First-principles data

Task: estimate the PBE result for InGaSb2 (Cm, #8).
Answer: V/N 34 Å³/atom

Task: estimate the PBEsol result for BaCaNb2O6 (P4/mmm, #123) ((001) in-plane biaxial strain of -3%, no out-of-plane cell relaxation).
Answer: D(E) averaged from about 0.2 eV below to about 0.2 eV above EF 0.235 states/eV per atom, energy difference ΔE with respect to the unstrained lattice 37.93 meV atom⁻¹ and average of the two in-plane principal stresses (tension taken as positive) -16.68 GPa

Q: What does PET-MAD-S 1.6 (machine-learned potential) give for In2GaAlAs4 (P3m1, #156)?
A: The enthalpy of formation is -0.4 eV per atom.

Q: What does PBE+U give for KMn8O13 (R-3, #148)?
A: The V/N is 12 Å³/atom.

Task: estimate the PBEsol result for InAlN2 (Cm, #8).
Answer: V/N 13 Å³/atom

Measurements on CaNiIn4 (Cmcm) find a = 4.401, b = 16.549, c = 7.294 Å (diffraction, on the paper's own axes).
Task: estimate the PBE result for CaNiIn4 (Cmcm, #63).
Answer: cell length a 4.463 angstrom, lattice parameter b 16.80 angstrom and cell parameter along the c axis 7.390 angstrom

Q: What does r2SCAN give for SnSi2 (P-3m1, #164)?
A: The D(E) averaged from about 0.2 eV below to about 0.2 eV above EF is 0.215 states/eV per atom.

Q: What does PBEsol give for chalcopyrite AgAlTe2?
A: The G_VRH is 17.82 GPa, the Hill Young's modulus EH is 47.85 GPa, the single-crystal elastic constant C11 is 66.82 GPa, the single-crystal elastic constant C12 is 42.72 GPa and the single-crystal elastic constant C13 is 43.42 GPa.

Task: estimate the vdW-DF-cx result for Zn4HfGeSi2N8 (P1, #1) (remark: doubtful).
Answer: mh* (harmonic average over directions) 1.786 m_0

Experimentally, unstrained Bi2WO6 (Pca21) has a volume of 13.55 Å³/atom (diffraction).
Q: What does PBEsol give for Bi2WO6 (Cmce) (-1% uniaxial strain along [001])?
A: The V/N is 13 Å³/atom.

Task: estimate the rSCAN result for Mg3B5C (Amm2, #38).
Answer: D(E) averaged from about 0.2 eV below to about 0.2 eV above EF 0.141 states/eV per atom

Task: estimate the MACE-MPA-0 (machine-learned potential) result for AuAlTe2 (P3m1, #156) (biaxially strained by -1.2% in the (0001) plane).
Answer: V/N 31 Å³/atom